formula, symmetry, case, functional, remark, result, experiment
RbAg₃Se₂, C2/m, "neutral Se interstitial (Seᵢ), 36 atoms per supercell", M06-SX, -, calculated largest spacing between adjacent energy levels near the Fermi level 1.392 eV; calculated energy separation between the highest filled and lowest empty states 1.392 eV, -
PbFCl-type CaHCl, P4/nmm, "Br on the Cl site (Br_Cl), 1-in-16 replacement", DFT (LDA), -, calculated largest spacing between adjacent energy levels near the Fermi level 3.628 eV; calculated energy separation between the highest filled and lowest empty states 3.628 eV, -
Sn2S3Se, Cm, -, DFT-HSE06, -, calculated largest spacing between adjacent energy levels near the Fermi level 1.863 eV; calculated energy separation between the highest filled and lowest empty states 1.863 eV, -
RbTaP₂O₈, C2/m, "neutral Ta interstitial (Taᵢ), 36 atoms per supercell", DD-r2SCANH, doubtful, calculated largest spacing between adjacent energy levels near the Fermi level 3.131 eV, -
InGa₂P₃, P2, "Ge on the P site (Ge_P) (next to 3 Ga and 1 In), 1-in-12 replacement", DFT-HSE06, -, calculated largest spacing between adjacent energy levels near the Fermi level 1.288 eV; calculated energy separation between the highest filled and lowest empty states 0.000 eV, -
YScTi₂O₇, C2, -, LAK, -, calculated largest spacing between adjacent energy levels near the Fermi level 4.398 eV; calculated energy separation between the highest filled and lowest empty states 4.398 eV, -
AgC₄N₃, Ima2, "Hg on the Ag site (Hg_Ag), 1-in-4 replacement", rVV10, -, calculated largest spacing between adjacent energy levels near the Fermi level 1.925 eV; calculated energy separation between the highest filled and lowest empty states 0.000 eV, -
Cs₃CdBr₅, I4/mcm, -, WC, -, calculated largest spacing between adjacent energy levels near the Fermi level 3.146 eV; calculated energy separation between the highest filled and lowest empty states 3.146 eV, -
LaAuS₂, Pbcm, "P on the S site (P_S) (5-fold site), 1-in-16 replacement", DFT-r2SCAN, -, calculated largest spacing between adjacent energy levels near the Fermi level 0.867 eV; calculated energy separation between the highest filled and lowest empty states 0.116 eV, -
Cs₂RbInI₄, P2/m, "neutral antisite Cs on the Rb sublattice (Cs_Rb), 32 atoms per supercell", DFT-HSE06, -, calculated largest spacing between adjacent energy levels near the Fermi level 3.662 eV; calculated energy separation between the highest filled and lowest empty states 3.662 eV, -
CaZrTi₂O₇, C2, "F on the O site (F_O) (site 3 of 4), 1-in-21 replacement", HSEsol, -, calculated largest spacing between adjacent energy levels near the Fermi level 3.661 eV; calculated energy separation between the highest filled and lowest empty states 1.888 eV; total magnetic moment per cell 1 Bohr magnetons; maximum spin magnetic moment on a single atom 0.672 Bohr magnetons, -
Cs₂SrCdCl₆, Fm-3m, "neutral antisite Cd on the Sr sublattice (Cd_Sr), 40 atoms per supercell", BLYP, -, calculated largest spacing between adjacent energy levels near the Fermi level 3.214 eV; calculated energy separation between the highest filled and lowest empty states 3.214 eV, -
AgNCO, P2₁/m, -, optB88-vdW, -, calculated largest spacing between adjacent energy levels near the Fermi level 1.981 eV; calculated energy separation between the highest filled and lowest empty states 1.981 eV, -
NaAgO, Cmme, -, DFT-HSE06, -, calculated largest spacing between adjacent energy levels near the Fermi level 2.053 eV; calculated energy separation between the highest filled and lowest empty states 2.053 eV, -
BaHSI, P6₃mc, "neutral interstitial O atom (Oᵢ), 32 atoms per supercell", DFT-PBEsol, -, calculated largest spacing between adjacent energy levels near the Fermi level 3.155 eV; calculated energy separation between the highest filled and lowest empty states 3.155 eV, -
NaAlPb₂O₆, R3, -, DFT-PBEsol, -, calculated largest spacing between adjacent energy levels near the Fermi level 0.658 eV; calculated energy separation between the highest filled and lowest empty states 0.658 eV, -
CdAs₂, I4₁22, "Ag on the As site (Ag_As), 1-in-16 replacement", TASK, -, calculated largest spacing between adjacent energy levels near the Fermi level 0.813 eV; calculated energy separation between the highest filled and lowest empty states 0.813 eV, "undoped CdAs2 (I4122): band gap = 1.0 eV (approximate value, crystalline)"
WMoS₄, Cm, "Nb on the Mo site (Nb_Mo) (site 1 of 2), 1-in-6 replacement", HSE06+D3(BJ), doubtful, calculated largest spacing between adjacent energy levels near the Fermi level 0.518 eV; total magnetic moment per cell 0.051 Bohr magnetons; maximum spin magnetic moment on a single atom 0.076 Bohr magnetons, "undoped WMoS4 (alloy, P63/mmc): band gap = 1.4 eV (photoluminescence at ambient conditions)"
zincblende TiC, F-43m, -, DFT-PBEsol, -, calculated largest spacing between adjacent energy levels near the Fermi level 0.352 eV; calculated energy separation between the highest filled and lowest empty states 0.352 eV, -
stannite-type Cu₂ZnGeS₄, -, -, DFT-HSE06, -, calculated largest spacing between adjacent energy levels near the Fermi level 1.705 eV; calculated energy separation between the highest filled and lowest empty states 1.705 eV, "band gap = 2.25 eV (stannite, 300 K, direct)"
In₃Ga₃Se₅Te, P3m1, "neutral antisite In on the Ga sublattice (In_Ga) (site 2 of 3), 48 atoms per supercell", DD-RSH-CAM, -, calculated largest spacing between adjacent energy levels near the Fermi level 1.273 eV; calculated energy separation between the highest filled and lowest empty states 1.273 eV, -
Cd₅Hg₃Se₄Te₄, Pm, "Zn on the Hg site (Zn_Hg) (site 1 of 3), 1-in-6 replacement", DFT-HSE06, -, calculated largest spacing between adjacent energy levels near the Fermi level 0.693 eV; calculated energy separation between the highest filled and lowest empty states 0.693 eV, -
Ga5AlN4P2, P3, "Ge substituting for N (next to 1 Al and 3 Ga), 1 in 12", DFT-HSE06, -, calculated largest spacing between adjacent energy levels near the Fermi level 0.606 eV; calculated energy separation between the highest filled and lowest empty states 0.606 eV; total magnetic moment per cell 1 Bohr magnetons; maximum spin magnetic moment on a single atom 0.200 Bohr magnetons, -
corundum-type In₂S₃, -, "Ag on the In site (Ag_In), 1-in-16 replacement", GW (G₀W₀@r2SCAN), doubtful, calculated largest spacing between adjacent energy levels near the Fermi level 0.679 eV; calculated energy separation between the highest filled and lowest empty states 0.679 eV, "undoped In2S3 (beta, tetragonal, I41/amd): band gap = 2.0 eV (single crystal, optical absorption)"
pyrite-type SnO₂, Pa-3, -, DFT-HSE06, -, calculated largest spacing between adjacent energy levels near the Fermi level 2.670 eV; calculated energy separation between the highest filled and lowest empty states 2.670 eV, "SnO2 (rutile, P42/mnm): band gap = 3.8 eV (powder, UV-vis-NIR diffuse reflectance)"
RbICl, P-1, "Ca on the Rb site (Ca_Rb), 1-in-10 replacement", DD-r2SCANH, doubtful, calculated largest spacing between adjacent energy levels near the Fermi level 3.067 eV, -
Cs₂GeP₂, Ibam, "neutral P vacancy (V_P), 30 atoms per supercell", r2SCAN+D3(BJ)-ATM, -, calculated largest spacing between adjacent energy levels near the Fermi level 0.570 eV; calculated energy separation between the highest filled and lowest empty states 0.570 eV, -
CsP₂H₃O₆, P-1, "neutral O vacancy (V_O) (site 3 of 6), 24 atoms per supercell", DD-r2SCANH, -, calculated largest spacing between adjacent energy levels near the Fermi level 7.716 eV; calculated energy separation between the highest filled and lowest empty states 7.716 eV, -
Cd2HgO3, Cm, "neutral Hg vacancy, 30-atom cell", PBEsol0, -, calculated largest spacing between adjacent energy levels near the Fermi level 0.832 eV; calculated energy separation between the highest filled and lowest empty states 0.832 eV; total magnetic moment per cell 2 Bohr magnetons; maximum spin magnetic moment on a single atom 0.734 Bohr magnetons, -
La2Sn2O7, Fd-3m, "Lu substituting for La, 1 in 8", DFT-r2SCAN, -, calculated largest spacing between adjacent energy levels near the Fermi level 3.509 eV; calculated energy separation between the highest filled and lowest empty states 3.509 eV, "undoped La2Sn2O7 (pyrochlore, Fd-3m): band gap = 4.3 eV"
ScBiO₃, R-3, "neutral Sc vacancy (V_Sc), 30 atoms per supercell", DFT-HSE06, -, calculated largest spacing between adjacent energy levels near the Fermi level 1.341 eV; calculated energy separation between the highest filled and lowest empty states 1.002 eV; total magnetic moment per cell 0.999 Bohr magnetons; maximum spin magnetic moment on a single atom 0.180 Bohr magnetons, -
FrLiWO₄, I-4, "neutral W vacancy (V_W), 28 atoms per supercell", DFT-r2SCAN, doubtful: the cell's symmetry or starting geometry may have kept it from a lower structure, calculated largest spacing between adjacent energy levels near the Fermi level 2.359 eV; calculated energy separation between the highest filled and lowest empty states 2.359 eV, -